tetragonal InN2Sc (space group P4/mmm, No. 123) (uniaxial strain ε = +2.4% along [110]) was studied in PET-OMat-S (machine-learned potential), where its mean atomic volume equals 12.5 Å3/atom.

Within PBEsol, W3MoO12 (space group P4mm) is found to have a mean atomic volume of 13.9 Å3/atom.

Experiment gives Ag2O2Pd (Immm) a volume of 13.56 Å³/atom (diffraction). Within PET-OMat-S (machine-learned potential), orthorhombic Ag2O2Pd (space group Immm, No. 71) is found to have a mean atomic volume of 14.3 Å3/atom.

Within PBEsol, tetragonal CN2Sr6Te (space group P4/mmm, No. 123) is found to have a mean atomic volume of 25.3 Å3/atom.

Within PBE, orthorhombic Ba2O6SnTi (space group Pmm2, No. 25) (pressure: 12 GPa) is found to have a mean atomic volume of 13.0 Å3/atom.

Within PBEsol, trigonal Ge2SiSn (space group P3m1, No. 156) (100% unlike-species pairs, P3m1 ordering) is found to have a mean atomic volume of 24.7 Å3/atom.

Within PET-OMAD-S (machine-learned potential), rhombohedral As4In5P (space group R3m, No. 160) is found to have a mean atomic volume of 27.7 Å3/atom.

TiCrN2 (space group R-3m) was studied in PBEsol, where its mean atomic volume equals 8.9 Å3/atom.

Within PET-OMAD-S (machine-learned potential), B2 PtAl (space group Pm-3m) (-1.5% biaxial strain in the (001) plane) is found to have a mean atomic volume of 14.3 Å3/atom.

In experiments on Si (Fd-3m), the volume is 20.02 Å³/atom (diffraction). beta-tin elemental silicon (space group I41/amd, No. 141) was studied in r2SCAN, where its mean atomic volume equals 15.2 Å3/atom.

tetragonal NiP4Pb3 (space group I-42m, No. 121) (-2% biaxial strain parallel to (100)) was studied in MACE-MPA-0 (machine-learned potential), where its mean atomic volume equals 25.9 Å3/atom.

In experiments on SnTe (Fm-3m) at ambient pressure, the volume is 31.11 Å³/atom (diffraction). Within PBEsol, rocksalt tin monotelluride (pressure: 3 GPa) is found to have a mean atomic volume of 29.4 Å3/atom.

Within PBEsol, tetragonal NbRu2Ta (space group P4/mmm, No. 123) (+1.5% biaxial strain parallel to (100)) is found to have a mean atomic volume of 15.9 Å3/atom.

Within PBEsol, tetragonal Cu4Se3Tl (space group P4/mmm, No. 123) (uniaxial strain ε = -3% along [001]) is found to have a mean atomic volume of 18.5 Å3/atom.

Cd4ZnSeS4 (space group Cm) was studied in Stillinger-Weber (force field), where its mean atomic volume equals 24.3 Å3/atom.

Within r2SCAN, orthorhombic O6SnSrTi2 (space group Amm2, No. 38) is found to have a mean atomic volume of 12.4 Å3/atom.